Computed values

compound & space group & system & theory & remark & result & measured \\
\hline
KNp2Te6 & Immm & +3% biaxial strain in the (001) plane, other dimensions held & MACE-MPA-0 (machine-learned potential) & - & energy relative to the unstrained cell 13.29 meV/atom; mean in-plane stress, positive in tension 1.838 GPa & - \\
rhombohedral Rb$_{2}$KIn$_{3}$Sb$_{2}$ & R$\bar{3}$m & - & HSE06 & - & density of states within about 0.2 eV of the Fermi level 0.644 states/eV per atom & - \\
rock salt NbC & Fm$\bar{3}$m & -0.8% biaxial strain in the (110) plane & PBEsol+DMFT & - & largest lasting moment of a d shell in the paramagnet 0.000 μB; largest instantaneous moment of a d shell 1.653 μB; mass enhancement of the quasiparticles 1.055 & - \\
tetragonal Sc$_{5}$Mn$_{4}$Cu & P4/mmm & - & PBEsol & - & net moment 0.74 μB/atom & - \\
cubic PbTe & Pm$\bar{3}$m & at 4.5 GPa & r2SCAN & - & volume 29.0 Å³/atom & PbTe (Fm-3m) at ambient pressure: volume = 33.60 Å³/atom (diffraction) \\
SrCaFeGeO6 & I-4m2 & - & r2SCAN & - & net moment 0.40 μB/atom & - \\
γ′-TiCo$_{3}$ & - & +3% biaxial strain in the (110) plane, other dimensions held & PET-OMat-S (machine-learned potential) & - & energy relative to the unstrained cell 24.40 meV/atom; mean in-plane stress, positive in tension 10.41 GPa & - \\
tetragonal Hf$_{2}$ZrTiO$_{8}$ & I$\bar{4}$2m & - & HSE06 & - & calculated smallest direct gap 5.187 eV & - \\
triclinic C$_{18}$H$_{12}$F$_{4}$ & P$\bar{1}$ & +2% uniaxial strain along [010] & non-SCC DFTB+LJ (tight binding) & - & calculated band gap 2.15 eV & - \\
monoclinic Li$_{2}$HgGeS$_{3}$Se & Cc & - & SevenNet-0 (machine-learned potential) & - & energy of formation -0.70 eV/atom & - \\
monoclinic Fe$_{3}$CoPt$_{2}$ & P2/m & -3.6% biaxial strain in the (010) plane & PET-OMat-S (machine-learned potential) & - & energy relative to the unstrained cell 28.20 meV/atom; mean in-plane stress, positive in tension -9.717 GPa & - \\
orthorhombic Ba$_{2}$CoZnN$_{2}$ & Pmmm & - & r2SCAN & - & net moment 0.00 μB/atom & - \\
tetragonal Ti$_{5}$ZnCd$_{2}$ & I4/mmm & - & PET-OMAD-S (machine-learned potential) & - & elastic constant C44 72.19 GPa; Poisson's ratio (Hill average) 0.286; longitudinal speed of sound in a polycrystal 5.079 km/s; transverse speed of sound in a polycrystal 2.778 km/s; elastic Debye temperature 361.3 K & - \\
BaSrCa2Bi2O & I4mm & - & PBEsol & - & hole mass (harmonic mean over directions) 0.161 m_e & - \\
monoclinic LaAuAl & C2/m & - & MACE-MPA-0 (machine-learned potential) & - & volume 25.2 Å³/atom & - \\
monoclinic C$_{9}$H$_{4}$IN$_{3}$S$_{2}$ & P2$_{1}$/c & - & optB86b-vdW & - & calculated smallest direct gap 1.777 eV & - \\
orthorhombic YIn$_{2}$Ga$_{2}$Sb$_{5}$ & Immm & - & r2SCAN & - & energy of formation -0.17 eV/atom & - \\
CoNiAgAl3 & I4/mmm & I4/mmm order with 80% unlike pairs & TM & doubtful: it includes the strain energy of another functional's geometry & energy of formation -0.41 eV/atom & - \\
triclinic C$_{2}$H$_{14}$F$_{4}$O$_{5}$TeZr & P$\bar{1}$ & - & SevenNet-0+D3(BJ) (machine-learned potential) & - & bulk modulus 22 GPa & - \\
hexagonal SrPtAg$_{4}$ & P$\bar{6}$m2 & - & HSE06 & - & calculated band gap 0.00 eV & - \\
TiCrP & P-62m & +2.4% biaxial strain in the (0001) plane & optB88-vdW & - & density of states within about 0.2 eV of the Fermi level 0.533 states/eV per atom & - \\
tetragonal Fe$_{6}$GaIn & P4/mmm & on the lattice of Fe6GaAl & PBEsol & - & elastic constant C13 212.4 GPa; elastic constant C33 271.1 GPa; elastic constant C44 153.2 GPa; largest spin moment on one atom 2.312 μB; Poisson's ratio (Hill average) 0.346 & - \\
cubic MoRu$_{2}$Zn & Fm$\bar{3}$m & - & MACE-MPA-0 (machine-learned potential) & - & bulk modulus 258 GPa & - \\
tetragonal BaLa$_{2}$Nb$_{2}$O$_{9}$ & I4/mmm & - & r2SCAN & - & calculated band gap 1.91 eV & - \\